Computed values

compound; space group; system; functional; remark; result; experimental value
bcc columbium; -; complex formed by a lattice vacancy and cobalt at a substitutional site (VNb–CoNb), in the lowest form on its migration path; r2SCAN; the same calculation in PBEsol missed its lab check; V_rel -15.3 Å^3; -
interstitial F in amorphous In-Ga-Zn-O with an In:Ga:Zn atomic ratio of 2:1:3; -; at a site where it rests at charge -1 as a fluoride ion, with F bonded to Zn at 2.06 Å, In at 2.19 Å, Zn at 2.44 Å, In at 2.54 Å, Fermi level at the conduction band minimum, against ½F2; HSE06; "a learned potential made the glass; not checked against measurements; one site in one model"; E^f (q = -1) -2.90 eV; -
gas-phase dissociation SiH2(NMe2)⁻ → SiH2 + NMe2⁻; -; -; ωB97M-V//ωB97X-D3(BJ); not checked against measurements; ΔE of dissociation at 0 K 3.56 eV; -
bare TiN(100) slab; -; inhibitor layer of 3-hexyne (bound by hexyne → C6H9* + ½ H2), 1.78 nm² cell; RPBE//r2SCAN+rVV10; "r2SCAN+rVV10 missed its lab check on layers' densities and losses; its electronic state is in doubt"; θ_sat, until sites run out or further molecules gain over 0.5 eV less than the first 2.2 molecules per nm²; -
gaseous BClBr; -; name: bromochloroboron; ωB97M-V without VV10//ωB97X-D3(BJ); -; electric dipole moment 0.33 D; -
α-quartz silicon(IV) oxide; P3₂21, trigonal; potassium interstitial defect (Kᵢ), in its lowest form at each charge; HSE06; "depends on the cell's size; not checked against measurements"; "relaxation volume in charge state +1 with the Fermi level at the valence band maximum 29.5 Å^3; defect relaxation volume in charge state +1 at E_F = E_CBM 46.3 Å^3; formation energy shift per percent of tensile biaxial (001) strain, q = +1, at E_F = E_V -130 meV/%; strain derivative of the defect formation energy for uniaxial stress along [100] (tensile strain positive), charge state +1, E_F at the VBM, minimum over defect orientations -77 meV/%; formation energy change per unit tensile strain under [100] uniaxial stress, highest value over orientations, q = +1, E_F at the valence band maximum -32 meV/%"; -
surface reaction CH₃CH(CH₂)CH₃* → CH₃CH(CH)CH₃* + H* on the Al-terminated γ-TiAl(110) surface; -; -; harmonic transition-state theory on r2SCAN+rVV10//rev-vdW-DF2; "the same calculation in rev-vdW-DF2 missed its lab check on barriers; the slab's lower magnetic state isn't used"; "log10(k_1/s⁻¹), forward step, T = 200 °C 6.4; log10(k_1/s⁻¹), forward step, T = 300 °C 7.4; log10(k_1/s⁻¹), forward step, T = 400 °C 8.1; log10 of the site-normalized backward rate constant in s⁻¹ at unit coverages, 300 °C 1.7"; -
inward diffusion of O at the Ru/Si-terminated CsCl-type RuSi(110) surface; -; the most weakly bound atom of an adsorbed layer of 5.5 O atoms/nm² (4 per cell), with the others left on the surface, from its most stable site on the surface to that 2.15 to 4.3 Å deep; BEEF-vdW + harmonic transition-state theory on rescaled rev-vdW-DF2 geometries and vibrations; "not checked against measurements; the layer reconstructs the surface, and other reconstructions may be lower"; "log₁₀(k/s⁻¹) at 200 °C -28.3; log₁₀(k/s⁻¹) at 300 °C -21.1; log₁₀(k/s⁻¹) at 400 °C -16.1"; -
In-Ga-Zn oxide (amorphous, 1:1:4 metal atomic ratio); -; Zn atom (bonded to 4 O at 1.92 to 2.06 Å), defect-free, quenched sample 4; LAK on r2SCAN geometries; "such values missed their lab check; a learned potential made the glass"; ⁶⁷Zn quadrupole coupling constant (C_Q) -19.6 MHz; -
clean Cu(111) surface; -; "reaction Hf(NMe2)4 → Hf(NMe2)3* + NMe2* (Hf(NMe2)4 = tetrakis(dimethylamido)hafnium) at a full inhibitor layer of ethanol (bound by EtOH → C2H5O* + ½ H2; 4.7 per nm²), 1.48 nm² cell"; r2SCAN+rVV10; "not checked against measurements; from a constrained structure, not a true saddle; includes a rearrangement of the surface; the inhibitors move aside, over an unknown barrier"; "ΔE_TS (vs. separated reactants) 0.65 eV; E_TS − E_IS, with the adsorbed state as initial state (IS) 1.29 eV"; -
nonpolar Pbcn phase of HfO₂ with 12.5% of the cations replaced by Al, 6.25% by Ce and 3.12% of the O atoms removed for charge neutrality; -; stress-free, one quasi-random Hf26Al4Ce2O62 cell; r2SCAN+rVV10; -; "average Bader charge of Al 2.59 e; average Bader charge of Hf 2.73 e; average Bader charge of Ce 2.42 e; average Bader charge of O -1.39 e"; -
InGaZnO₄ quenched into the amorphous state at 270 K ps⁻¹; -; "O atom (neighbours Ga at 1.92 Å (which has 6 O), In at 2.05 Å (5 O), Zn at 2.10 Å (5 O), In at 2.34 Å (5 O); 3.54 Å from the defect) at an O vacancy (charge +1; the missing O was bonded to 3 In and 1 Ga; nearest metals In at 2.1 Å, In at 2.3 Å, Ga at 2.7 Å, In at 2.8 Å and In at 3.6 Å)"; LAK on r2SCAN geometries; "not checked against measurements; a learned potential made the glass; it may ionize in a larger cell; this form is never the stable one in HSE06"; "contact hyperfine parameter for O-17 -48.1 MHz; principal ¹⁷O HFCC (smallest in magnitude) -40.3 MHz; intermediate-magnitude principal value of the ¹⁷O hyperfine tensor -40.7 MHz; largest-magnitude principal value of the ¹⁷O hyperfine tensor -63.4 MHz"; -
clean Ir(111) surface; -; (dimethylamino)trimethylsilane adsorbed, 1.02 nm² cell; transition-state theory on r2SCAN+rVV10; -; "Arrhenius activation energy of molecular desorption at 250 °C 1.35 eV; log10 of the desorption prefactor of the molecularly adsorbed species in s⁻¹ at 250 °C 18.8; log10 k_des (k_des in s⁻¹) for desorption of the intact molecule at 150 °C 2.7; log10 k_des (k_des in s⁻¹) for desorption of the intact molecule at 250 °C 5.8; log10 k_des (k_des in s⁻¹) for desorption of the intact molecule at 350 °C 7.9; log10 k_des (k_des in s⁻¹) for desorption of the intact molecule at 450 °C 9.3"; -
BuSH adsorbed on bare RuO2(110); -; coverage 0.85 per nm², reacted: split into C4H9S (on Ru) and H (on O), 1 S-H bond opened; r2SCAN+rVV10; "this method missed its lab check; the slab's magnetism is unchecked; the slab's magnetism is probably much exaggerated; other products may be lower"; reactive adsorption energy E_ads vs. gas-phase adsorbate (more negative = stronger binding) -2.79 eV; -
P21/c ZrO₂ co-doped with 3.12% Y and 3.12% Sc on the cation sublattice, charge-compensated by vacancies on 1.56% of O sites; -; stress-free, one quasi-random Zr30YScO63 cell; r2SCAN; not checked against measurements; one third of the trace of the optical dielectric tensor 4.78; -
monoclinic HfO2; P21/c; Al on Hf's site next to N on O's site, charge +3, spin 1/2, on the O site with 3 Hf at a mean 2.08 Å, about C1 symmetry, nucleus: Hf with 7 O at 2.02 to 2.38 Å, 3.36 Å from the atom with the most spin; PBEsol on HSE06 geometries; -; Voronoi spin population of the atom 0.006 electrons; -
gallium monoarsenide; F4̄3m, cubic; Be substituting for Ga at the Ga core of a 30° Shockley partial, Burgers vector 1/6⟨112⟩, line along ⟨110⟩, glide plane (111), core structure: glide set, with its core atoms paired along the line, one defect per 16.0 Å of line; r2SCAN; -; "shortest interatomic distance from Be in the bulk crystal (charge state -1) 2.29 Å; Lowdin charge of Be, bulk defect in charge state -1 1.36 e"; -
polar orthorhombic (Pca21) Hf0.5Zr0.5O2 with Y on 6.25% of the cation sites and Ta on 6.25% of the cation sites; -; (001) film at 0% biaxial strain, one quasi-random Hf14Zr14Y2Ta2O64 cell; HSE06 on r2SCAN+rVV10 geometries; not checked against measurements; calculated E_gap (counting any defect levels) 5.33 eV; -
Pd₅InSe; P4/mmm, tetragonal; -; r2SCAN; -; "cell parameter a 4.049 Å; c 7.066 Å"; a = 4.029, c = 6.986 Å (powder diffraction)
gas-phase reaction AsH2(nPr) → AsH2 + nPr; -; -; a collision-limit estimate on r2SCAN-D4//PBE0-D3(BJ); not checked against measurements; "log10 of an upper bound on the high-pressure rate constant in s⁻¹ at 200 °C -6.6; log10 of an upper bound on the high-pressure rate constant in s⁻¹ at 300 °C -2.1; log10 of an upper bound on the high-pressure rate constant in s⁻¹ at 400 °C 1.1"; -
amorphous-phase Sc₂O₃; -; reaction Sc-O + H2O → Sc-OH + H-O of one molecule with one Sc-O bond, at one 2.11 Å bond picked for a low transition state and for a low product, with the attacked Sc bonded to 6 O, and the leaving O to 4 Sc at angles of 101°, 104° and 113° to the bond; r2SCAN+rVV10; "barely checked against measurements; a learned potential made the glass; probably about 0.2 eV too low, to judge by coupled cluster on molecules; the search is unsure in glasses with a metal; the attacked bond doesn't fully break"; "reaction barrier measured from the free molecule and the empty glass -0.17 eV; activation energy E_a from the lowest-energy pre-reaction state at the bond 0.59 eV"; -
ScAl₇N₈; Cm, monoclinic; chlorine interstitial defect (Clᵢ), an ordered alloy; r2SCAN; "the guest may have taken a host atom's site; this charge state isn't settled"; shortest Cl–Al bond length, q = +3 2.28 Å; -
Σ5(430)/(100)[001] asymmetric tilt GB in fcc Al; -; -; r2SCAN; not checked against measurements; W_sep (work of separation) 1.59 J m⁻²; -
the gas-phase dissociative ionization e⁻ + GaMe(SiMe3) → Ga(SiMe3) + CH3⁺ + 2 e⁻; -; -; r2SCAN-D4//ωB97X-D3(BJ); not checked against measurements; 0 K thermochemical threshold energy 12.02 eV; -